At the HSE06 level, PbTiF6 in Fm-3m shows an E_form of -3.20 eV atom⁻¹.
At the DD-RSH-CAM level, Sn3MgO4 in Amm2 shows a theoretical energy gap of 1.79 eV.
At the vdW-DF3-opt1 level, Ba2 Pb1 Se4 Sr1 in P2/m shows a theoretical energy gap of 2.05 eV.
At the GGA-PBEsol level, Fr4 Na4 Se1 Te3 in I4mm shows a polycrystalline longitudinal sound velocity of 2.290 km s⁻¹, a transverse elastic wave velocity in the polycrystal of 1.234 km s⁻¹ and a Debye temperature from elastic constants of 121.4 K.
At the GGA-PBEsol level, Mo5 Nb1 W2 in I4/mmm shows a theoretical energy gap of 0.00 eV.
At the GGA-PBEsol level, Au5 Cu2 Hg1 in I4/mmm (remark: doubtful: the cell and its end members may not have kept one structure) shows a ΔE_mix vs. Pm3̄m Au₃Cu and Pm3̄m Hg₃Cu of -6.801 meV atom⁻¹.
At the GGA-PBEsol level, Zr2Cu3In2 in R-3m shows a bulk modulus B of 105 GPa.
At the LDA level, Al (aluminium) in Fm3̄m shows a volume per atom of 15.9 Å^3/atom. When Al (Fm-3m) is measured, the volume is 16.60 Å³/atom (diffraction).
At the HSE06 level, Ag2 Hg1 S3 Se1 Sn1 in Cm (-2% uniaxial strain along [010]) shows a theoretical energy gap of 0.87 eV.
At the DD-r2SCANH level, RbCsMgBrCl3 in I4mm (+2% biaxial strain in the (001) plane) shows a theoretical energy gap of 7.77 eV.
According to rVV10, CO2 in P42/mnm (at 2 GPa) has a lowest optical phonon frequency at Γ (imaginary shown as negative) of 127.3 cm⁻¹.
At the GGA-PBEsol level, Ag2 Au1 In1 in R3m (on the lattice of Ag2ZnIn) shows a density of states within about 0.2 eV of the Fermi energy of 0.312 states/eV per atom, an isotropically averaged Drude plasma energy of 7.206 eV, a ħω_p,ab of 7.370 eV, an ωp ∥ c of 6.866 eV, a directionally averaged resistivity–mean free path product of 10.86 10⁻¹⁶ Ω m² and an ab-plane ρ × λ of 10.57 10⁻¹⁶ Ω m².
According to r²SCAN, Cs1 Ge1 Se3 in P1̄ (on the lattice of CsSnSe3) has an εs of 8.7.
At the rVV10 level, Hf2 S3 Se5 Zr2 in P3m1 (remark: without LO-TO splitting) shows a top zone-centre optical mode of 306 cm⁻¹.
At the DSH level, In1 Mg2 O6 Sb1 in R3 shows a theoretical Eg^dir of 5.592 eV.
According to SevenNet-0 (machine-learned potential), RbCdLaF6 in P312 has an elastic stiffness coefficient c44 of 9.54 GPa, an isotropic Poisson ratio (VRH) of 0.301, a polycrystalline longitudinal sound velocity of 2.993 km s⁻¹, a transverse elastic wave velocity in the polycrystal of 1.595 km s⁻¹ and a Debye temperature from elastic constants of 187.7 K.